First-principles data

AsAl₂BN₄ [#8] (at 2 GPa) was studied in PBEsol, where its m_e* equals 1.04 m₀.

Li [#225] was studied in PBE, where its near-Fermi-level density of states (DOS, window half-width ≈ 0.2 eV) equals 0.496 states/eV per atom, its average band velocity magnitude at E_F equals 7.963 10⁵ m/s, its intraband plasma frequency ω_p (isotropic average) equals 6.647 eV, its orientation-averaged ρλ product equals 9.386 10⁻¹⁶ Ω m² and its energy relative to the body-centred cubic (bcc) structure equals -5.98 meV atom⁻¹. As measured, Li (Im-3m) has a plasma energy of 6.4 eV (by fitting optical data).

Within PBE, an ultrathin sheet of tungsten vanadium molybdenum oxide WV₂MoO₁₀ (+0.5% biaxial strain in its plane) is found to have a conduction band minimum below the vacuum level of 5.44 eV.

Within PBE, Mg₂SnGeO₆ [#146] (+2% uniaxial strain along [11-20]) is found to have a cell length a of 5.176 angstrom, a lattice parameter c of 13.98 angstrom, a mass density of 5.091 g/cm3, an average nearest-neighbor distance of 1.980 angstrom, a d_min(Ge–first shell) of 1.899 angstrom and a d_max from Ge to its first coordination shell of 2.015 angstrom.

Within r2SCAN, wurtzite ZnS [P63mc] is found to have a calculated minimum direct energy gap of 2.795 eV. As measured, it has a band gap of 3.91 eV (2H, 2 K, gap at Gamma).

Within SevenNet-0 (machine-learned potential), MgZnGe₂O₆ [#146] (+0.8% uniaxial strain along [0001]) is found to have a strain energy per atom of 0.429 meV atom⁻¹ and a longitudinal stress in uniaxial tension (+) or compression (−) of 1.687 GPa.

the calcium palladium bromide CaPdBr₆ [#148] was studied in PW91, where its harmonic mean of the directional hole effective masses equals 2.947 m₀.

Within PBEsol, MgZn3O4 [Pmm2] is found to have a cell length a of 3.236 angstrom, a lattice constant b of 6.451 angstrom, a lattice parameter c of 4.539 angstrom, a mass density of 4.985 g/cm3, an average nearest-neighbor distance of 1.970 angstrom and a d_min(O–first shell) of 1.961 angstrom.

Within GFN1-xTB (tight binding), cubic diamond (C) is found to have a bulk modulus of 530 GPa. Experiment gives it a bulk modulus of 440 GPa (diamond).

MgGeNP [#156] was studied in MACE-MPA-0 (machine-learned potential) (remark: without LO-TO splitting), where its maximum zone-center phonon frequency (no LO-TO splitting) equals 636 cm⁻¹.

Sn₂Ge₂SeTe₃ [#8] (-3% uniaxial strain along [001], other dimensions held) was studied in HSE06@PBE, where its calculated bandgap energy equals 0.44 eV.

Al₃Se₂S [#8] was studied in PBE0@PBE, where its calculated bandgap energy equals 2.58 eV.

Within PBEsol, SrTi₂B₂O₇ [#155] (-1.5% uniaxial strain along [11-20]) is found to have a net magnetization of 0.17 Bohr magnetons per atom.

Within MACE-MPA-0 (machine-learned potential), the strontium aluminum silicide SrAl₂Si₂ [#164] (at 1 GPa) is found to have a volume of 22.2 Å³/atom.

Sn₂Ge₂S₇Se [#156] was studied in PBE+D3(BJ), where its volume equals 21.3 Å³/atom.

Within GLLB-SC, Hf3ZrO8 [I-42m] (+3% biaxial strain in the (100) plane) is found to have a calculated bandgap energy of 7.43 eV.